Formula, Space group, Method, Remark, Result, experimental value
monazite EuPO₄, -, rVV10, -, computed E_gap 0.0 eV, -
cubic FeCr₂O₄, "Fd3̄m, No. 227", AM05, -, c33 257 GPa; c44 66.2 GPa; c66 66.2 GPa, "C44 116.7 GPa (chromite, single crystal, 298 K)"
monoclinic NaSb, "P2₁/c, No. 14", DFT (r2SCAN), -, cell volume per atom 30 Å³ per atom, volume 29.80 Å³/atom (diffraction)
pyrite-type NiS₂, "Pa3̄, No. 205", revPBE+D3, D3 may have made this false, cell volume per atom 14 Å³ per atom, volume 15.33 Å³/atom (diffraction)